compound, space group, case, method, remark, result, observed
ordered In0.5Ga0.5N, "P4/mmm, tetragonal", lattice fixed to that of InScN2, MACE-MPA-0 (machine-learned potential), -, elastic constant C44 118.9 GPa, -
In4AlAs5, R3m, -, PET-MAD-S 1.6+D3(BJ) (machine-learned potential), -, elastic constant C44 23.50 GPa; Poisson's ratio (Voigt–Reuss–Hill average) 0.307; empirical Vickers hardness estimate 4.057 GPa; longitudinal sound velocity v_l (polycrystalline) 4.258 km s⁻¹; transverse acoustic velocity v_T in polycrystalline form 2.247 km s⁻¹; Θ_D (elastic) 249.7 K, -
Ba3Fe2O5S, P4/mmm, -, MACE-MPA-0 (machine-learned potential), -, elastic constant C44 14.67 GPa; Poisson's ratio (Voigt–Reuss–Hill average) 0.326; longitudinal sound velocity v_l (polycrystalline) 4.579 km s⁻¹; transverse acoustic velocity v_T in polycrystalline form 2.326 km s⁻¹; Θ_D (elastic) 301.3 K, -
GaAlNP, "P3m1, trigonal", -, LDA, doubtful, elastic constant C44 55.95 GPa; Poisson's ratio (Voigt–Reuss–Hill average) 0.290; empirical Vickers hardness estimate 8.999 GPa; longitudinal sound velocity v_l (polycrystalline) 7.111 km s⁻¹; transverse acoustic velocity v_T in polycrystalline form 3.869 km s⁻¹; Θ_D (elastic) 523.7 K, -
Ba2HgZnO4, "P4/mmm, tetragonal", -, PBE, -, elastic constant C44 11.60 GPa; Poisson's ratio (Voigt–Reuss–Hill average) 0.310; longitudinal sound velocity v_l (polycrystalline) 3.533 km s⁻¹; transverse acoustic velocity v_T in polycrystalline form 1.854 km s⁻¹; Θ_D (elastic) 230.0 K, -
Cu3Au-type PdAu3, -, -, PBE, -, elastic constant C44 32.37 GPa; Poisson's ratio (Voigt–Reuss–Hill average) 0.431; longitudinal sound velocity v_l (polycrystalline) 3.240 km s⁻¹; transverse acoustic velocity v_T in polycrystalline form 1.129 km s⁻¹; Θ_D (elastic) 148.0 K, -
AgRu3Si2, "P6/mmm, hexagonal", -, SevenNet-l3i5 (machine-learned potential), -, elastic constant C44 73.20 GPa, -
ordered In0.2Al0.8, "R-3m, rhombohedral", -, PET-OMat-S (machine-learned potential), -, elastic constant C44 7.52 GPa, -
TaNbCSi, "R3m, rhombohedral", -, PET-OMat-S (machine-learned potential), -, elastic constant C44 23.68 GPa; Poisson's ratio (Voigt–Reuss–Hill average) 0.402; longitudinal sound velocity v_l (polycrystalline) 5.100 km s⁻¹; transverse acoustic velocity v_T in polycrystalline form 2.062 km s⁻¹; Θ_D (elastic) 286.6 K, -
Cd2SeTe, R-3m, -, SevenNet-0 (machine-learned potential), -, elastic constant C44 17.85 GPa; Poisson's ratio (Voigt–Reuss–Hill average) 0.356; longitudinal sound velocity v_l (polycrystalline) 3.363 km s⁻¹; transverse acoustic velocity v_T in polycrystalline form 1.592 km s⁻¹; Θ_D (elastic) 179.2 K, -
YIr5, P6/mmm, -, MACE-MPA-0 (machine-learned potential), -, elastic constant C44 83.70 GPa; Poisson's ratio (Voigt–Reuss–Hill average) 0.342; longitudinal sound velocity v_l (polycrystalline) 4.609 km s⁻¹; transverse acoustic velocity v_T in polycrystalline form 2.256 km s⁻¹; Θ_D (elastic) 290.3 K, -
TiSiO4, "I41md, tetragonal", -, MACE-MPA-0+D3(BJ) (machine-learned potential), -, elastic constant C44 163.5 GPa; Poisson's ratio (Voigt–Reuss–Hill average) 0.266; longitudinal sound velocity v_l (polycrystalline) 10.29 km s⁻¹; transverse acoustic velocity v_T in polycrystalline form 5.814 km s⁻¹; Θ_D (elastic) 920.4 K, -
Ca2LaRuO6, "R-3, rhombohedral", lattice fixed to that of Ba2LaRuO6, PBEsol, -, elastic constant C44 46.07 GPa; largest on-site spin moment 1.557 Bohr magnetons; Poisson's ratio (Voigt–Reuss–Hill average) 0.220; longitudinal sound velocity v_l (polycrystalline) 5.496 km s⁻¹; transverse acoustic velocity v_T in polycrystalline form 3.294 km s⁻¹; Θ_D (elastic) 436.8 K, -
Cd2Zn2S3Se, "P3m1, trigonal", -, Stillinger-Weber (force field), -, elastic constant C44 31.05 GPa, -
NaNbO2, "P63/mmc, hexagonal", -, PET-OMAD-S (machine-learned potential), -, elastic constant C44 75.25 GPa, -
Pb2CuH6, I4/mmm, -, PET-OMAD-S (machine-learned potential), doubtful: it relaxed to a cell whose proportions differ from the given one's by over 8%, elastic constant C44 32.48 GPa, -
Ga2Ir, "P4/mmm, tetragonal", -, SevenNet-l3i5 (machine-learned potential), -, elastic constant C44 21.30 GPa; Poisson's ratio (Voigt–Reuss–Hill average) 0.411; longitudinal sound velocity v_l (polycrystalline) 4.101 km s⁻¹; transverse acoustic velocity v_T in polycrystalline form 1.597 km s⁻¹; Θ_D (elastic) 207.1 K, -
ordered Sn0.5Ge0.25Si0.25, "P-4m2, tetragonal", -, PET-MAD-S 1.6 (machine-learned potential), -, elastic constant C44 32.08 GPa; Poisson's ratio (Voigt–Reuss–Hill average) 0.305; empirical Vickers hardness estimate 3.666 GPa; longitudinal sound velocity v_l (polycrystalline) 4.165 km s⁻¹; transverse acoustic velocity v_T in polycrystalline form 2.207 km s⁻¹; Θ_D (elastic) 241.4 K, -
Ag, Fm-3m, -, PBEsol, -, elastic constant C44 53.60 GPa; unscreened plasma energy averaged over polarisation directions 9.207 eV; orientationally averaged ρλ figure of merit 8.339 10⁻¹⁶ Ω m²; Poisson's ratio (Voigt–Reuss–Hill average) 0.367; longitudinal sound velocity v_l (polycrystalline) 3.943 km s⁻¹; transverse acoustic velocity v_T in polycrystalline form 1.808 km s⁻¹, "C44 46 GPa (cubic, single crystal, 298 K), plasma energy 9.1 eV (300 K, infrared Drude fit), Poisson's ratio 0.37 (fcc), longitudinal speed of sound 3.6 km/s (isotropic), transverse speed of sound 1.61 km/s (polycrystal, 295 K)"
Zr2TiSe6, "P-3m1, trigonal", -, MACE-MPA-0 (machine-learned potential), -, elastic constant C44 18.44 GPa, -
delta-YH2, -, -, r²SCAN, -, elastic constant C44 74.43 GPa; Poisson's ratio (Voigt–Reuss–Hill average) 0.226; longitudinal sound velocity v_l (polycrystalline) 6.130 km s⁻¹; transverse acoustic velocity v_T in polycrystalline form 3.648 km s⁻¹; Θ_D (elastic) 529.3 K, Debye temperature 537 K
diamond-structure Pb, Fd-3m, -, LDA, -, elastic constant C44 16.75 GPa; Poisson's ratio (Voigt–Reuss–Hill average) 0.337; longitudinal sound velocity v_l (polycrystalline) 2.384 km s⁻¹; transverse acoustic velocity v_T in polycrystalline form 1.183 km s⁻¹; Θ_D (elastic) 118.4 K, "Pb (Fm-3m): Poisson's ratio 0.43 (298 K), longitudinal speed of sound 2.2 km/s, transverse speed of sound 700 m/s (293 K); Pb (phase not stated): Debye temperature 105 K (low temperature limit)"
Mg2TiGeO6, R3, -, rigid-ion Morse (force field), -, elastic constant C44 59.87 GPa; Poisson's ratio (Voigt–Reuss–Hill average) 0.292; longitudinal sound velocity v_l (polycrystalline) 8.190 km s⁻¹; transverse acoustic velocity v_T in polycrystalline form 4.437 km s⁻¹; Θ_D (elastic) 678.7 K, -
Hf5Al2C3, "R-3m, rhombohedral", -, PET-OMAD-S (machine-learned potential), -, elastic constant C44 96.57 GPa; Poisson's ratio (Voigt–Reuss–Hill average) 0.217; longitudinal sound velocity v_l (polycrystalline) 5.042 km s⁻¹; transverse acoustic velocity v_T in polycrystalline form 3.030 km s⁻¹; Θ_D (elastic) 399.9 K, -
Mo6Al7, R-3m, -, EAM (force field), doubtful: it relaxed to a cell whose proportions differ from the given one's by over 8%, elastic constant C44 60.09 GPa; Poisson's ratio (Voigt–Reuss–Hill average) 0.320; longitudinal sound velocity v_l (polycrystalline) 6.531 km s⁻¹; transverse acoustic velocity v_T in polycrystalline form 3.362 km s⁻¹; Θ_D (elastic) 442.8 K, -
MnNi2Sb, "P63/mmc, hexagonal", -, SevenNet-0 (machine-learned potential), -, elastic constant C44 4.24 GPa; Poisson's ratio (Voigt–Reuss–Hill average) 0.480, -
Cd6S2Se3Te, "P3m1, trigonal", -, Stillinger-Weber (force field), -, elastic constant C44 28.77 GPa; Poisson's ratio (Voigt–Reuss–Hill average) 0.259; longitudinal sound velocity v_l (polycrystalline) 4.125 km s⁻¹; transverse acoustic velocity v_T in polycrystalline form 2.354 km s⁻¹; Θ_D (elastic) 257.6 K, -
La2PN, P4/mmm, -, optB88-vdW, -, elastic constant C44 45.68 GPa; Poisson's ratio (Voigt–Reuss–Hill average) 0.233; longitudinal sound velocity v_l (polycrystalline) 5.260 km s⁻¹; transverse acoustic velocity v_T in polycrystalline form 3.105 km s⁻¹; Θ_D (elastic) 356.9 K, -
CdHg3Zn2Te6, "P3m1, trigonal", -, SevenNet-l3i5 (machine-learned potential), -, elastic constant C44 11.53 GPa; Poisson's ratio (Voigt–Reuss–Hill average) 0.342; longitudinal sound velocity v_l (polycrystalline) 2.856 km s⁻¹; transverse acoustic velocity v_T in polycrystalline form 1.400 km s⁻¹; Θ_D (elastic) 144.0 K, -
Ta3WMo3, "R3m, rhombohedral", -, EAM (force field), -, elastic constant C44 93.86 GPa; Poisson's ratio (Voigt–Reuss–Hill average) 0.314; longitudinal sound velocity v_l (polycrystalline) 5.021 km s⁻¹; transverse acoustic velocity v_T in polycrystalline form 2.615 km s⁻¹; Θ_D (elastic) 341.4 K, -
NbWC, "P3m1, trigonal", -, PET-OMAD-S (machine-learned potential), -, elastic constant C44 73.43 GPa; Poisson's ratio (Voigt–Reuss–Hill average) 0.328; longitudinal sound velocity v_l (polycrystalline) 5.559 km s⁻¹; transverse acoustic velocity v_T in polycrystalline form 2.812 km s⁻¹; Θ_D (elastic) 399.1 K, -
WPb2, P6422, on the lattice of WSn2, r²SCAN, -, elastic constant C44 55.82 GPa; Poisson's ratio (Voigt–Reuss–Hill average) 0.336; longitudinal sound velocity v_l (polycrystalline) 4.136 km s⁻¹; transverse acoustic velocity v_T in polycrystalline form 2.058 km s⁻¹; Θ_D (elastic) 255.7 K, -